Calculated properties

rVV10 predicts that hexagonal B2V has a K0 of 283 GPa. Experimentally, it has a bulk modulus of 286 GPa.
RPBE predicts that CeOs4P12 [Im-3] has a K0 of 168 GPa. Experimentally, CeOs4P12 (Im-3) has a bulk modulus of 150 GPa (filled skutterudite, LaFe4P12 type, x-ray diffraction).
r2SCAN+rVV10 gives rhombohedral Bi2Te3 [R-3m] a K0 of 30 GPa. As measured, Bi2Te3 (R-3m) has a bulk modulus of 32.5 GPa (alpha, rhombohedral tetradymite).
r2SCAN meta-GGA gives beta-B2HfO5 a K0 of 242 GPa. In experiments on it, the bulk modulus is 223 GPa (single crystal, synchrotron single-crystal X-ray diffraction in a diamond anvil cell).